A15 Cr3Pt (space group #223) (under biaxial strain of +2.25% in the (111) plane) was studied in r2SCAN-L, where its volume equals 12.7 Å³ per atom. Measurements on unstrained Cr3Pt (Pm-3n) find a volume of 13.03 Å³/atom (diffraction). Within MACE-MPA-0 (machine-learned potential), Ta3Cu2 (space group #139) is found to have a volume of 15.9 Å³ per atom. Within HSE06, TiZnAl (space group #194) (ε_[1-100] = -2%, uniaxial) is found to have a volume of 15.2 Å³ per atom. Within SOGGA, Ca3SiO (space group #74) (ε_[010] = +0.5%, uniaxial) is found to have a volume of 20.3 Å³ per atom. As measured, unstrained Ca3SiO (Pnma) has a volume of 20.98 Å³/atom (diffraction). Within rev-vdW-DF2, MgSb4Te7 (space group #164) is found to have a volume of 31.8 Å³ per atom. Sc2In2Al3As7 (space group #8) was studied in r2SCAN, where its volume equals 20.4 Å³ per atom. Within HSE06, La2Rh3Hg (space group #166) is found to have a volume of 20.1 Å³ per atom. Within r2SCAN, LaSnSbO6 (space group #149) is found to have a volume of 14.3 Å³ per atom. zinc-blende AlN was studied in MEAM (force field), where its volume equals 10.4 Å³ per atom. When AlN (P63mc) is measured, the volume is 10.43 Å³/atom (diffraction). Within EAM (force field), Co3PtCu4 (space group #10) (under biaxial strain of -1.6% in the (001) plane) is found to have a volume of 11.6 Å³ per atom. Ag7Cu3 (space group #12) was studied in MACE-MPA-0 (machine-learned potential), where its volume equals 16.3 Å³ per atom. ScPd2Ga4 (space group #166) (ε_[11-20] = -1%, uniaxial) was studied in PBEsol, where its volume equals 16.3 Å³ per atom. Within HSE06, B6PBi3Sb2 (space group #156) is found to have a volume of 17.9 Å³ per atom. BaTl2MoWO8 (space group R3m) was studied in HSE06, where its volume equals 18.7 Å³ per atom. Within r2SCAN, Mo2CrRuN4 (space group #164) is found to have a volume of 9.5 Å³ per atom. UFe4Al8 (space group #139) was studied in r2SCAN (remark: doubtful: the cell isn't fully relaxed), where its volume equals 14.6 Å³ per atom.